Crystal	Symmetry	System	Functional	Remark	Result	experimental value
Ag2GaBTe3Se	P1	-	GGA-PBEsol	doubtful	mean electronic relative permittivity 11.85; long-wavelength refractive index (mean over directions) 3.443	-
Sr2H3Br	P-3m1	-	r²SCAN	-	mean electronic relative permittivity 3.887; long-wavelength refractive index (mean over directions) 1.972; birefringence (extraordinary less ordinary index) -0.073	-
Cd2Sn3O8	C2/m	-	r²SCAN+D3(BJ)	-	mean electronic relative permittivity 3.968; long-wavelength refractive index (mean over directions) 1.992	-
AgBiSF2	Cmcm	-	GGA-PBEsol	-	mean electronic relative permittivity 5.467; long-wavelength refractive index (mean over directions) 2.338	-
ScNaSSe	R3m	-	GGA-PBEsol	-	mean electronic relative permittivity 6.223; long-wavelength refractive index (mean over directions) 2.494; birefringence (extraordinary less ordinary index) -0.587	-
In2Ga5P7	I-4m2	-	GGA-PBEsol	doubtful	mean electronic relative permittivity 10.96; mean lattice thermal conductivity at 300 K 36.66 W/(m K); lattice thermal conductivity across the c axis at 300 K 44.19 W/(m K); mean lattice thermal conductivity at 300 K with a single isotope of each element 38.26 W/(m K); long-wavelength refractive index (mean over directions) 3.310	-
Mg2ZnCd2O5	Imm2	-	r²SCAN	doubtful	mean electronic relative permittivity 4.141; long-wavelength refractive index (mean over directions) 2.035	-
In2Al5As4P3	R3m	+1% biaxial strain in the (0001) plane, other dimensions held	GGA-PBEsol	doubtful	mean electronic relative permittivity 9.992; long-wavelength refractive index (mean over directions) 3.161	-
Cs2SnBr4I2	I4/mmm	-	GGA-PBEsol	doubtful	mean electronic relative permittivity 4.155; long-wavelength refractive index (mean over directions) 2.038	-
Zn2TiSnO6	R3	-	AM05	-	mean electronic relative permittivity 5.314; long-wavelength refractive index (mean over directions) 2.305; birefringence (extraordinary less ordinary index) -0.181	-
Cu3TaS3Te	R3m	-	r²SCAN+D3(BJ)	-	mean electronic relative permittivity 6.527; long-wavelength refractive index (mean over directions) 2.555	-
CsRbGeBr4	I4mm	+1% biaxial strain in the (110) plane	GGA-PBEsol	doubtful	mean electronic relative permittivity 5.261; long-wavelength refractive index (mean over directions) 2.294	-
AgGaS2	P3m1	-	GGA-PBEsol	doubtful	mean electronic relative permittivity 10.86; long-wavelength refractive index (mean over directions) 3.296	AgGaS2 (chalcopyrite, I-42d): electronic permittivity = 5.7, refractive index = 2.4
Mg2CdTe3	Cmc21	-	r²SCAN+D3(BJ)-ATM	-	mean electronic relative permittivity 5.601; long-wavelength refractive index (mean over directions) 2.366	-
Sr2OIBr	Ima2	-	r²SCAN	-	mean electronic relative permittivity 3.385; long-wavelength refractive index (mean over directions) 1.840	-
Sr2CaSbBrCl2	P4/mmm	-	GGA-PBEsol	-	mean electronic relative permittivity 4.698; long-wavelength refractive index (mean over directions) 2.168	-
ordered AlAs0.5Sb0.5	Pmn2_1	-	AK13	-	mean electronic relative permittivity 8.360; long-wavelength refractive index (mean over directions) 2.891	-
Fr2AuScBr2Cl4	I4/mmm	-	r²SCAN	-	mean electronic relative permittivity 3.388; long-wavelength refractive index (mean over directions) 1.841; birefringence (extraordinary less ordinary index) 0.171	-
SnPbCd2SeTe3	Pm	-	r²SCAN	doubtful	mean electronic relative permittivity 9.865; long-wavelength refractive index (mean over directions) 3.141	-
SrCaMgAsP	Cmc2_1	-	GGA-PBEsol	doubtful	mean electronic relative permittivity 8.908; long-wavelength refractive index (mean over directions) 2.985	-
ordered Cs0.25Rb0.25K0.5O	C2	-	r²SCAN	-	mean electronic relative permittivity 2.667; long-wavelength refractive index (mean over directions) 1.633	-
SrTa2S6	P-31m	-	r²SCAN	-	mean electronic relative permittivity 7.905; long-wavelength refractive index (mean over directions) 2.812	-
CaGa2Te4	Cccm	-	r²SCAN	doubtful	mean electronic relative permittivity 8.697; long-wavelength refractive index (mean over directions) 2.949	-
ordered Mg0.25Cd0.5Hg0.25S	Pm	-	GGA-PBEsol	doubtful	mean electronic relative permittivity 6.273; long-wavelength refractive index (mean over directions) 2.505	-
ordered GaP0.75As0.25	P3m1	+0.5% biaxial strain in the (11-20) plane	r²SCAN+D4	-	mean electronic relative permittivity 9.635; long-wavelength refractive index (mean over directions) 3.104	-
CsLiOsO4	I-4	-	r²SCAN+D3(BJ)	doubtful	mean electronic relative permittivity 2.777; long-wavelength refractive index (mean over directions) 1.667	-
LiCa2PSe	P4/mmm	-4.5% biaxial strain in the (001) plane	GGA-PBEsol	doubtful	mean electronic relative permittivity 7.429; long-wavelength refractive index (mean over directions) 2.726	-
FrBaF3	Pm-3m	-	r²SCAN	-	mean electronic relative permittivity 2.226; long-wavelength refractive index (mean over directions) 1.492; birefringence (extraordinary less ordinary index) 0.000	-
15R-carborundum	R3m	-	r²SCAN+D3(BJ)-ATM	-	mean electronic relative permittivity 6.612; long-wavelength refractive index (mean over directions) 2.571; birefringence (extraordinary less ordinary index) 0.043	electronic permittivity = 6.52 (15R, in the basal plane, 300 K), refractive index = 2.65 (15R, in the basal plane); SiC (15-layer polytype, R3m): size of the birefringence = 0.0474 (doped, at 584 nm, interference fringes in a prism)
Ca6AlGa3As8	P1	-	GGA-PBEsol	doubtful	mean electronic relative permittivity 11.44; long-wavelength refractive index (mean over directions) 3.382	-
Mg2Si2P3Bi	C2	-	GGA-PBEsol	doubtful	mean electronic relative permittivity 11.46; long-wavelength refractive index (mean over directions) 3.386	-
ordered Ga0.5Al0.5N	Cm	+1.5% uniaxial strain along [100]	r²SCAN+D4	-	mean electronic relative permittivity 4.787; long-wavelength refractive index (mean over directions) 2.188	Ga0.5Al0.5N (alloy, P63mc): electronic permittivity = 4.4 (film, in the basal plane, infrared ellipsometry)